Simulation summary

BBi2Sc4 in I4/mmm, #139 by HISS+SOC => calculated band gap 0.00 eV
CdS2Te2Zn3 in P3m1, #156 by hybrid DFT (HSE06) => calculated band gap 1.27 eV
Ba2F12HfZr in C222, #21 by GW (G0W0 from r2SCAN) => calculated band gap 10.63 eV
Zr2TiS4Se2 in Cm by HSE06+D3 => calculated band gap 0.98 eV
Pb2CdS3 in Immm, (001) surface, 12.1 Å film by hybrid DFT (HSE06) => calculated band gap 1.86 eV
CrF6MgRb in P312, #149 by hybrid DFT (HSE06) => calculated band gap 5.95 eV
Cs5CuSb2 in R-3m, #166, (11-20) surface plane, film 12.7 angstroms in thickness by hybrid DFT (HSE06) => calculated band gap 0.75 eV
AgInSe2 in P3m1, #156 by DFT-PBEsol => calculated band gap 0.00 eV; vs experimental value: AgInSe2 (chalcopyrite, I-42d): band gap 1.24 eV (direct)
In4STe3, nanosheet by hybrid DFT (HSE06) => calculated band gap 1.92 eV
BiO7SbTe2 in C2, #5 by evGW@r2SCAN => calculated band gap 4.37 eV
CaSrTe4 in P4/nbm, #125, (100) surface plane, film 10.3 angstroms in thickness by sX-LDA => calculated band gap 1.29 eV
Pd8ZnIn2 in C2/m, (110) surface, 11.7 Å film by hybrid DFT (HSE06) => calculated band gap 0.00 eV
cotunnite Cl2Pb, (001) surface plane, film 14.9 angstroms in thickness by GW (G0W0 from r2SCAN) => calculated band gap 4.67 eV; vs experimental value: Cl2Pb (Pnma): band gap 4.86 eV (probably a direct gap, at an unstated temperature, from optical spectra, on microcrystals embedded in NaCl)
SrGeF in C2/m by hybrid DFT (HSE06) => calculated band gap 1.09 eV
PbSe12Sr3Zr4 in Pm, #6 by sX-LDA => calculated band gap 0.71 eV
BeCd4SSe4 in R3m, #160, (11-20) surface plane, film 8.2 angstroms in thickness by hybrid DFT (HSE06) => calculated band gap 2.48 eV